DFT results

| Compound | Symmetry | System | Functional | Remark | Theoretical band gap [eV] | expt. |
|---|---|---|---|---|---|---|
| ordered Nb3Se0.5S0.5 | Pm-3 | - | HSE | - | 0.0 | - |
| BaCdBiF | - | (100) film, about 9 Å thick (on the ordered crystal's own axes), with As for the outermost Bi | r²SCAN | - | 0.8 | - |
| Mg3S2Se | Immm | (010) surface, 5.3 Å film | r²SCAN | - | 3.2 | - |
| Al2 Mo1 Ti1 | Imm2 | (010) slab, d_slab = 6.3 Å | HSE | - | 0.0 | - |
| Cu3 Pt2 | P42/m | (110) slab, d_slab = 8.2 Å | vdW-DF-C09 | - | 0.0 | - |
| As2 Fe1 Nb6 | P-62m | - | HSE | - | 0.0 | - |
| Sc4Pd5Ag | P4/mmm | - | MS0 | - | 0.0 | - |
| ordered In0.5Ga0.5P | Cm | (010) slab, d_slab = 4.0 Å | PBEsol+D3(BJ) | - | 1.9 | bulk In0.5Ga0.5P (alloy, F-43m): band gap 1.9 eV (295 K) |
| Cr3 N1 | P6322 | (11-20) slab, d_slab = 11.5 Å | HSE | - | 0.0 | - |
| In3 Rh1 Sc3 Sn2 | P-62m | (10-10) slab, d_slab = 6.3 Å | HSE | - | 0.0 | - |
| CdZn3STe3 | Amm2 | - | HSE | - | 1.6 | - |
| Al1 B2 | P6/mmm | - | HSE | - | 0.0 | - |
| Cu1 Rh4 | R-3m | (10-11) slab, d_slab = 6.9 Å | HSE | - | 0.0 | - |
| Hg2SeTe | Pmn21 | (100) surface, 4.5 Å film | HSE | - | 1.9 | - |
| Cr1 K1 Se1 Te1 | R3m | (11-20) slab, d_slab = 5.9 Å | HSE | doubtful: the run may have ended in a false, metastable or unconverged electronic or spin state | 0.0 | - |
| Al1 Ge2 La1 | - | (001)-oriented film, film thickness ~7 Å, plane indexed on the ordered lattice, Cu replacing the outermost Al atoms | HSE | - | 0.0 | - |